First-principles data

Compound & Space group & System & Method & Result & experiment \\
\hline
wurtzite GaP & P63mc & -1.5% biaxial strain in (0001), no Poisson relaxation & GW (G₀W₀@PBE) & calculated band-gap energy 2.06 eV & GaP (P63mc): band gap 2.19 eV (nanostructure, film, 10 K, photoluminescence excitation) \\
AlVSe4 & I-4 & -1.2% (001) biaxial strain & LDA & calculated lowest direct band-gap energy E_dir 0.683 eV & - \\
WReS2Se2 & P-6m2 & - & PBE+D3(BJ) & formation energy from the elements -0.46 eV atom⁻¹ & - \\
Na4TiP2O9 & Cmme & [010], [100] shear strain component = +4.5% & PET-OMAD-S (machine-learned potential) & ΔE vs. the undeformed cell 1.369 meV per atom; shear component of the stress tensor 0.905 GPa & - \\
PtSTe & P2/m & ordered Pm structure with 67% unlike-atom pairs & PBE+D3(BJ) & calculated band-gap energy 0.00 eV & - \\
GaAl2BBi4 & P3m1 & - & SevenNet-0 (machine-learned potential) & formation energy from the elements 0.33 eV atom⁻¹ & - \\
ZnCd2Se2Te & P3m1 & - & PBE & ΘD (elastic) 192.7 K & - \\
PbZrN2 & P3m1 & 4.5 GPa & r2SCAN+rVV10 & V/N 18.2 Å^3/atom & - \\